compound & space group & functional & bulk modulus [GPa] & experiment \\
\hline
SrAgSeF & P4/nmm & r2SCAN+rVV10 & 63 & - \\
ε-InSe & P-6m2 & r2SCAN+rVV10 & 28 & InSe (R3m): bulk modulus = 34.6 GPa (the Reuss average, a lower bound, from the elastic constants) \\